Computed values

Q: What does r2SCAN give for PtNi6Cu [P4/mmm]?
A: The total magnetic moment per atom is 0.6 Bohr magnetons per atom.

Q: What does PBEsol give for the (11-20) surface of Ru2CoAg [P3m1] (4.0 Å film)?
A: The total magnetic moment per atom is 0.5 Bohr magnetons per atom.

Task: estimate the HSE06 result for the NbCrSi (10-10) surface [#189] (5.7-Å-thick slab).
Answer: total magnetic moment per atom 0.5 Bohr magnetons per atom

Task: estimate the HSE06 result for the Fe2Rh3Cu (10-10) surface [#164] (10.8-Å-thick slab).
Answer: total magnetic moment per atom 1.7 Bohr magnetons per atom

Task: estimate the r²SCAN+rVV10 result for the Co2Ni3Cu (0001) surface [#164] (6.1-Å-thick slab).
Answer: total magnetic moment per atom 1.0 Bohr magnetons per atom

Q: What does r²SCAN+rVV10 give for the CoAg (10-10) surface [#164] (4.7-Å-thick slab)?
A: The total magnetic moment per atom is 1.0 Bohr magnetons per atom.

Q: What does HSE06 give for the Gd2Tl (11-20) surface [#194] (5.4-Å-thick slab)?
A: The total magnetic moment per atom is 5.1 Bohr magnetons per atom.

Q: What does HSE06 give for SrMnSb2 [#129] (remark: not the ground state)?
A: The total magnetic moment per atom is 1.2 Bohr magnetons per atom.

Task: estimate the HSE12s result for the Co5CuGa4 (110) surface [#123] (6.0-Å-thick slab).
Answer: total magnetic moment per atom 0.9 Bohr magnetons per atom

Task: estimate the r2SCAN result for Co4FePtNi12 [#2].
Answer: total magnetic moment per atom 1.1 Bohr magnetons per atom

Q: What does HSE06 give for a (100) thin film of Pt4NiCu5 (film thickness ~13 Å, plane indexed on the ordered lattice, Ag replacing the outermost Cu atoms)?
A: The total magnetic moment per atom is 0.2 Bohr magnetons per atom.

In experiments on Fe3Sn (P63/mmc), the saturation moment per atom is 1.7 μB (single crystal, 2 K, SQUID magnetometry).
Q: What does PBEsol give for Fe3Sn [#221]?
A: The total magnetic moment per atom is 1.7 Bohr magnetons per atom.

Q: What does LDA give for the CrGa2Sb2 (010) surface [#72] (5.8-Å-thick slab)?
A: The total magnetic moment per atom is 0.4 Bohr magnetons per atom.

Task: estimate the HSE06 result for the (11-20) facet of nickel trifluoride (NiF3) [#148] (4.8-Å-thick slab).
Answer: total magnetic moment per atom 0.2 Bohr magnetons per atom

Task: estimate the r2SCAN result for the CoNi3Al3 (010) surface [#44] (8.8-Å-thick slab).
Answer: total magnetic moment per atom 0.3 Bohr magnetons per atom

Q: What does HSE06 give for CoPt4Pd [#123]?
A: The total magnetic moment per atom is 0.7 Bohr magnetons per atom.

Task: estimate the PBEsol result for HfTiFeIr [F-43m].
Answer: total magnetic moment per atom 0.2 Bohr magnetons per atom

Q: What does HSE06 give for MnSn4Te2Se3 [#8]?
A: The total magnetic moment per atom is 0.5 Bohr magnetons per atom.

Task: estimate the r2SCAN result for the Fe2Pt2PdNi2 (001) surface [#12] (11.7-Å-thick slab).
Answer: total magnetic moment per atom 1.3 Bohr magnetons per atom

Task: estimate the HSEsol result for the (100) facet of vanadium dioxide (VO2) [#2] (13.8-Å-thick slab).
Answer: total magnetic moment per atom 0.3 Bohr magnetons per atom

Task: estimate the PBEsol result for the (001) surface of ErTiGe [P4/nmm] (7.6 Å film).
Answer: total magnetic moment per atom 0.9 Bohr magnetons per atom

Task: estimate the PBEsol result for RuCo3Cu [#160].
Answer: total magnetic moment per atom 0.9 Bohr magnetons per atom

Task: estimate the PBEsol result for the MnPdGa2 (110) surface [#123] (7.9-Å-thick slab).
Answer: total magnetic moment per atom 0.7 Bohr magnetons per atom

Q: What does PBEsol give for the (10-10) surface of Ti3Co2Cu [P-3m1] (7.2 Å film)?
A: The total magnetic moment per atom is 0.0 Bohr magnetons per atom.

Task: estimate the r²SCAN+rVV10 result for the VCo3Ni3 (10-10) surface [#176] (11.4-Å-thick slab) (remark: doubtful).
Answer: total magnetic moment per atom 0.8 Bohr magnetons per atom

Q: What does optPBE-vdW give for TiTaCo6 [#25]?
A: The total magnetic moment per atom is 0.7 Bohr magnetons per atom.

Q: What does vdW-DF-C09 give for the La2ZnIrO6 (010) surface [#14] (8.6-Å-thick slab)?
A: The total magnetic moment per atom is 0.1 Bohr magnetons per atom.

Q: What does r2SCAN give for a (001) thin film of PtNi2 (~11 Å thick, outermost Ni replaced by Co) (remark: doubtful)?
A: The total magnetic moment per atom is 0.9 Bohr magnetons per atom.

Q: What does r2SCAN give for the (0001) surface of FeRh4Si2 [R-3m] (6.6 Å film)?
A: The total magnetic moment per atom is 0.7 Bohr magnetons per atom.

Task: estimate the r2SCAN result for CoC4N2H4Cl2 [#65].
Answer: total magnetic moment per atom 0.2 Bohr magnetons per atom

Task: estimate the LDA (VWN) result for a (0001) thin film of FeCo4 (~8 Å thick ({111} of the parent cubic lattice)).
Answer: total magnetic moment per atom 1.9 Bohr magnetons per atom

Task: estimate the PBEsol result for a (001) thin film of Fe5Co6Al (t_film ≈ 12 Å, surface ∥ parent {110}_cubic, outermost Co → Ni).
Answer: total magnetic moment per atom 1.8 Bohr magnetons per atom